Benchmark for (C6H4O2)(C6I2F4) (P-1)

Volume: expt.: 14.75 Å³/atom (296 K, diffraction) | calculated: r2SCAN+D3(BJ) 13.75 Å³/atom; PET-MAD-S 1.6+D3(BJ) (machine-learned potential) 13.86 Å³/atom; rVV10 13.54 Å³/atom; r2SCAN+rVV10 13.38 Å³/atom